Calculated properties

Q: What does r2SCAN+rVV10 give for Ga2 I6 K1 Y1 (space group R3, rhombohedral)?
A: The average volume per atom is 41.4 Å^3/atom.

As measured, Ni1 Si3 Y1 (Amm2) has a volume of 16.59 Å³/atom (diffraction).
Task: estimate the DFT (r2SCAN) result for Ni1 Si3 Y1 (space group I4mm, tetragonal).
Answer: average volume per atom 15.7 Å^3/atom

Task: estimate the DFT (r2SCAN) result for CaAu12 (space group I4/mmm).
Answer: average volume per atom 19.2 Å^3/atom

Task: estimate the DFT (r2SCAN) result for Al2 Ir3 Zr1 (space group P4/mmm, tetragonal).
Answer: average volume per atom 14.8 Å^3/atom

Q: What does r2SCAN+rVV10 give for Cl6 Cs1 Rb1 Th1 (space group P-31c, trigonal)?
A: The average volume per atom is 39.0 Å^3/atom.

Q: What does DFT (r2SCAN) give for Co6 In1 La12 (space group Im-3, cubic)?
A: The average volume per atom is 27.9 Å^3/atom.

Q: What does DFT (r2SCAN) give for Cd1 F5 Zn1 (space group C2/c, monoclinic)?
A: The average volume per atom is 13.7 Å^3/atom.

Task: estimate the r2SCAN+rVV10 result for BaAgBiS3 (space group P21/m).
Answer: average volume per atom 25.9 Å^3/atom

Task: estimate the DFT (r2SCAN) result for In2 Ni9 Pr1 (space group P4/mbm, tetragonal).
Answer: average volume per atom 13.7 Å^3/atom

Task: estimate the DFT (r2SCAN) result for Nb4W3Mo (space group Pmmm).
Answer: average volume per atom 16.8 Å^3/atom

Task: estimate the r2SCAN+rVV10 result for C14H26CuO20S2 (space group P-1).
Answer: average volume per atom 9.1 Å^3/atom

Q: What does DFT (r2SCAN) give for Ca1 In1 Pt1 Sn1 (space group Cmc21, orthorhombic)?
A: The average volume per atom is 22.6 Å^3/atom.